Benchmark for SnCl2 (Pnma)

### Cohesive energy
| source | value | notes |
|---|---|---|
| PBE | 3.06 eV/atom | calculated |
| experiment | 217 kcal/mol, or 3.14 eV per atom | 298 K |
| experiment | 870.6 kJ/mol, or 3.008 eV per atom | atomisation enthalpy at 298 K |
| experiment | 207.9 kcal/mol, or 3.005 eV per atom | atomization energy from thermochemical data |
| experiment | 3.13 eV per atom | heats of formation |

### Volume
| source | value | notes |
|---|---|---|
| PBE | 30.9 Å³/atom | calculated |
| experiment | 26.49 Å³/atom | diffraction |

### Density
| source | value | notes |
|---|---|---|
| PBE | 3.4 g/cm³ | calculated |
| experiment | 3.95 g/cm³ | orthorhombic, 298 K |
| experiment | 3.9 g/cm³ | 298 K |

### Band gap
| source | value | notes |
|---|---|---|
| PBE | 3.13 eV | calculated |
| experiment | 3.9 eV | - |

### Formation energy
| source | value | notes |
|---|---|---|
| PBE | -1.047 eV/atom | calculated |
| experiment | -325.1 kJ/mol, or -1.123 eV/atom | formation enthalpy, 298 K |
| experiment | -333 kJ/mol, or -1.15 eV/atom | formation enthalpy, 298 K |
| experiment | -325 kJ/mol, or -1.12 eV/atom | formation enthalpy, 298 K |